First-principles data

* Ruddlesden-Popper Sr3Mo2O7 (I4/mmm), -2% biaxial strain in the (001) plane: DFT-PBE near-Fermi-level density of states (DOS, window half-width ≈ 0.4 eV) 0.378 states/eV per atom, average in-plane stress (tensile positive) -6.303 GPa
* orthorhombic Cs₃Cl₂Br (Immm), uniaxial [100] strain of -2.4%: DFT-r2SCAN electron band mass 0.39 m0
* hexagonal BaBPF₁₀ (P6̄2m): PET-MAD-S 1.6 (machine-learned potential) ΔHf -3.33 eV atom⁻¹
* monoclinic InGaO3 (C2/m): DFT-PBE average volume per atom 12.1 Å^3/atom [observed: InGaO3 (P63/mmc): volume = 11.42 Å³/atom (diffraction)]
* tetragonal HfZrO₄ (I4₁/a): mBJ theoretical minimum vertical band gap 5.487 eV
* Sr2TiPbO6 (Amm2): MACE-MPA-0 (machine-learned potential) minimum optical phonon frequency ω_min at the Γ point (imaginary modes negative) 55.82 cm^-1
* Sr2HfSnO6 (I4/m): DFT-PBEsol electron band mass 0.37 m0
* monoclinic Co₂Ni₅Al₇ (P2/m), biaxial ε∥ = +1.2%, (010) plane: DFT (LDA) average volume per atom 11.4 Å^3/atom